DFT results

HSE06 run on ordered Sr0.5Ca0.5TiO3 (P4/mmm, no. 123), same cell size and shape as BaCaTi2O6 finished: calculated band gap E_g = 3.20 eV
GW (G₀W₀@PBE) run on ordered Ba0.5Sr0.5ZrO3 (Amm2, no. 38) finished: calculated band gap E_g = 4.72 eV
RPBE run on CuRb4AsBr3 (P-6m2, no. 187) finished: calculated band gap E_g = 0.00 eV
PBEsol run on yttrium scandium indium nitride (Y2Sc3In2N7) (R3m, no. 160), ε_biax = +1% in the (0001) plane finished: calculated band gap E_g = 0.84 eV
r²SCAN run on ε-FeSi-type NiSi, ε_[001] = -1%, uniaxial finished: calculated band gap E_g = 0.00 eV; vs experiment: unstrained NiSi (Pnma): band gap 0 eV (a metal, no gap)
PBEsol run on ZrSi2CGe2 (P3m1, no. 156) finished: calculated band gap E_g = 0.00 eV
GW (G₀W₀@PBE) run on gallium aluminum antimonide (GaAl2Sb3) (P3m1, no. 156), under 2 GPa pressure finished: calculated band gap E_g = 1.18 eV
HSE06 run on ordered In0.8Ga0.2P0.4As0.6 (Imm2, no. 44), +3% (100) biaxial strain, out-of-plane dimension fixed (remark: doubtful: the step to a band edge, which was taken from another method's bands, may not hold here) finished: calculated band gap E_g = 0.00 eV
PBE+D3(BJ) run on Al3Ga3As2PSb3 (P31m, no. 157), P31m chemical order, 67% hetero-pairs finished: calculated band gap E_g = 0.16 eV
HSE06@PBE run on modified spinel Mg2SiO4 finished: calculated band gap E_g = 6.61 eV; vs experiment: Mg2SiO4 (forsterite, Pnma): band gap 8.7 eV (300 K, normal-incidence specular reflectance)
PBEsol run on TaHfCSi (R3m, no. 160), same cell size and shape as HfMoCSi finished: calculated band gap E_g = 0.00 eV
HSE06@PBE run on SnSi3CGe3 (Cm, no. 8), ε_biax = -1.5% in the (001) plane finished: calculated band gap E_g = 0.59 eV